Calculated properties

RhBr2Cl (No. 70) by r2SCAN+rVV10 → splitting of the top two valence bands 0.00 eV
Zn2Ir3La3 (No. 63) by r2SCAN → La 5d PDOS at E_F (states/eV/La atom) 0.63, La 4f PDOS at E_F (states/eV/La atom) 0.066, Ir 5d PDOS at E_F (states/eV/Ir atom) 0.40, Zn 3d PDOS at E_F (states/eV/Zn atom) 0.012
PbRbSb (No. 186) by r2SCAN shifted to the HSE06 gap with spin–orbit coupling → computed absorption onset relative to the band gap 0.05 eV, direct absorption edge (α = 10 μm⁻¹) 1.25 eV, linear absorption coefficient (direct transitions, 589 nm) 28 per μm, ideal solar cell efficiency η (thickness L = 0.5 μm, direct absorption) 5.5 %
C6H16CaN14O10 (No. 2) by r2SCAN+rVV10 → cell volume per atom 10.1 Å3/atom [measured: volume = 10.54 Å³/atom (116 K, diffraction)]